Calculated properties

MACE-MPA-0 (machine-learned potential) run on monoclinic AgMnO2 (space group #12) (remark: not the ground state) finished: volume = 13 Å³/atom
vdW-DF2 run on tetragonal GaAl4N2P3 (space group #119) (remark: doubtful: the gap is so narrow that the bands may be inverted) finished: mean electron mass = 0.14 m_e
HSE06 run on cubic Cs2NaAlF6 (space group #225), (001) biaxial strain, ε = -2% finished: theoretical smallest direct gap = 9.072 eV, energy relative to the unstrained cell = 1.303 meV/atom, mean in-plane stress, positive in tension = -0.655 GPa
GGA-PBEsol run on orthorhombic RuB2 (ruthenium diboride) (space group #59), under biaxial strain of +1% in the (010) plane, other dimensions fixed finished: phonon-limited resistivity at 300 K = 31 μΩ cm; vs lab value: unstrained RuB2 (orthorhombic layered, puckered boron honeycomb, Pmmn): resistivity = 22.5 μΩ cm (315 K, electrical transport)